DFT results

Q: What does SevenNet-l3i5 (machine-learned potential) give for ZnFe2Hf2 in Immm?
A: The formation enthalpy is -0.34 eV atom⁻¹.

Q: What does EAM (force field) give for Al7Mo6 in R-3m (remark: doubtful: it relaxed to a cell whose proportions differ from the given one's by over 8%)?
A: The G_Hill is 68.03 GPa, the modulus of elasticity (Hill average) is 179.6 GPa, the elastic tensor component C11 is 268.7 GPa, the elastic tensor component C12 is 127.5 GPa, the elastic tensor component C13 is 109.4 GPa and the elastic tensor component C33 is 264.2 GPa.

In the lab, unstrained Pt3V (Pm-3m) shows a volume of 14.49 Å³/atom (diffraction).
Task: estimate the MEAM (force field) result for Cu3Au-type Pt3V (+3% (001) biaxial strain).
Answer: mean atomic volume 14.9 Å3/atom

Task: estimate the GGA-PBEsol result for VCa2O4 in I4/mmm.
Answer: magnetic moment per atom 0.12 Bohr magnetons per atom

Q: What does GGA-PBEsol give for Cr2TaTiN4 in Pmm2 (pressurized to 4.5 GPa)?
A: The mean density of states in a window of roughly ±0.2 eV centred on E_F is 0.349 states/eV per atom, the spin polarization around the Fermi energy is -41.58 % and the maximum spin magnetic moment on a single atom is 1.944 μB.

Task: estimate the LAK result for Fe2CuAuO4 in P-6m2 (+2.4% (0001) biaxial strain, out-of-plane dimension fixed).
Answer: maximum spin magnetic moment on a single atom 4.148 μB

Q: What does PET-OMat-S (machine-learned potential) give for In3LiCo4 in P4/mmm?
A: The formation enthalpy is 0.19 eV atom⁻¹.

Q: What does r²SCAN give for Zr8Cu2AsP in P4/m (at 5 GPa)?
A: The mean density of states in a window of roughly ±0.4 eV centred on E_F is 0.793 states/eV per atom.

Q: What does optPBE-vdW give for Mg2Ti3GaO8 in R-3m (on the lattice of Mg2Al3GaO8)?
A: The calculated energy band gap is 0.00 eV.

Task: estimate the GGA-PBEsol result for Al10WNb in P312.
Answer: lowest Γ-point phonon frequency excluding acoustic modes (imaginary reported as negative) 124.1 cm⁻¹

Task: estimate the r²SCAN result for Bi2ZnSn2 in I4/mmm.
Answer: formation enthalpy 0.34 eV atom⁻¹

Task: estimate the r²SCAN result for PtAsS in P213.
Answer: formation enthalpy -0.47 eV atom⁻¹

Q: What does DFT-LDA give for CuPt4Ni3 in P4/mmm (uniaxial strain ∥ [001]: +1%)?
A: The energy difference ΔE with respect to the unstrained lattice is 0.558 meV atom⁻¹ and the applied uniaxial stress (σ > 0 for tension) is 1.561 GPa.

Task: estimate the SevenNet-l3i5+D3(BJ) (machine-learned potential) result for ZrPbIn2O6 in R3.
Answer: incompressibility 127 GPa

Task: estimate the r2SCAN+D3(BJ) result for Te4As3PSe2 in Cm.
Answer: direction-averaged hole mass m_h (harmonic mean) 0.189 mₑ

Task: estimate the DFT-LDA result for InFe6Si in R-3m (FM spin arrangement).
Answer: mean atomic volume 11.4 Å3/atom